Calculated properties

Q: What does G0W0 from PBE give for Cu2 O2 Sr1 (I4₁/amd, No. 141) (single point on the r2SCAN geometry)?
A: The calculated E_gap is 3.19 eV.
Experiment gives it an optical gap of 3.3 eV (tetragonal, direct, approximate).

Task: estimate the HSE06 hybrid DFT result for Mg1 Nb1 O6 Pt1 (P4₂nm, No. 102).
Answer: calculated E_gap 0.22 eV

Task: estimate the GW (G0W0 from r2SCAN) result for Cu3 S3 Se1 V1 (R3m, No. 160).
Answer: calculated E_gap 1.85 eV

Task: estimate the HSE06 hybrid DFT result for Ba4 Fe3 O10 (Cmce, No. 64).
Answer: calculated E_gap 1.00 eV

Q: What does r2SCAN meta-GGA give for Cs1 K2 Np2 O7 (P2₁/m, No. 11)?
A: The calculated E_gap is 1.10 eV.

Task: estimate the HSE06 hybrid DFT result for MoOF2 (I4/m).
Answer: calculated E_gap 1.82 eV

Task: estimate the SCAN result for antifluorite Mg2Sn (Fm-3m).
Answer: calculated E_gap 0.00 eV
In the lab, it shows a band gap of 0.35 eV (antifluorite, at 0 K).

Task: estimate the G0W0 from PBE result for Ruddlesden-Popper Sr2TiO4 (I4/mmm) (on the r2SCAN structure).
Answer: calculated E_gap 3.80 eV
Measurements on it find a band gap of 3.5 eV (powder, UV-Vis against BaSO4).

Task: estimate the evGW0 result for stephanite (Ag₅SbS₄) (single point on the r2SCAN geometry).
Answer: calculated E_gap 1.71 eV
Experimentally, it has a band gap of 1.6 eV (stephanite).

Task: estimate the G0W0 from r2SCAN, plus r2SCAN's shift by spin-orbit coupling result for pyrite-type OsS₂ (single point on the r2SCAN geometry).
Answer: calculated E_gap 0.41 eV
When it is measured, the optical gap is 2.0 eV (300 K, direct).

Q: What does GW (G0W0 from r2SCAN) give for Al1 Br4 Cu1 (P4̄2c, No. 112)?
A: The calculated E_gap is 4.75 eV.
Measurements on it find an optical gap of 4.39 eV (powder, diffuse reflectance onset).

Task: estimate the GW (G0W0 from r2SCAN) result for stannite CuZn₂InS₄ (I4̄2m, No. 121).
Answer: calculated E_gap 2.10 eV

Q: What does G0W0 from r2SCAN give for O1 Zn1 (single point on the r2SCAN geometry)?
A: The calculated E_gap is 3.14 eV.
Measurements on it find a band gap of 3.44 eV (wurtzite, single crystal, 10 K, photoluminescence).

Q: What does HSE06 hybrid DFT give for Cl8 Fe2 Mg1 Tl1 (P1̄, No. 2)?
A: The calculated E_gap is 0.43 eV.

Q: What does GW (G0W0 from r2SCAN) give for Ba2Lu2O5 (Ima2)?
A: The calculated E_gap is 4.38 eV.

Q: What does HSE06 hybrid DFT give for Ag1 Mo1 O5 Pd1 (C2/c, No. 15)?
A: The calculated E_gap is 0.32 eV.

Task: estimate the HSE06 hybrid DFT result for Fe1 Se3 V1 (P2₁, No. 4).
Answer: calculated E_gap 1.48 eV

Q: What does GW (G0W0 from r2SCAN) give for Bi2 Cu1 K1 S4 (Cmc2₁, No. 36)?
A: The calculated E_gap is 1.50 eV.

Q: What does G0W0 from r2SCAN give for marcasite FeTe₂ (single point on the r2SCAN geometry)?
A: The calculated E_gap is 0.63 eV.
When it is measured, the band gap is 0.92 eV (thermal gap).

Task: estimate the G0W0 from r2SCAN, plus r2SCAN's shift by spin-orbit coupling result for sulvanite Cu₃NbS₄ (P4̄3m, No. 215) (single point on the r2SCAN geometry).
Answer: calculated E_gap 2.74 eV

Task: estimate the GW (G0W0 from HSE06) result for Be1 Ge1 Sb2 (I4̄2d, No. 122).
Answer: calculated E_gap 0.72 eV

Q: What does HSE06 hybrid DFT give for C1 Cl18 Cs2 Sc7 (R3̄, No. 148)?
A: The calculated E_gap is 0.49 eV.

Q: What does r2SCAN+rVV10 give for K2 Li2 Se4 U1 (C2/m, No. 12)?
A: The calculated E_gap is 0.74 eV.

Task: estimate the GW (G0W0 from r2SCAN) result for Cu3 La3 Sb4 (I4̄3d, No. 220).
Answer: calculated E_gap 0.56 eV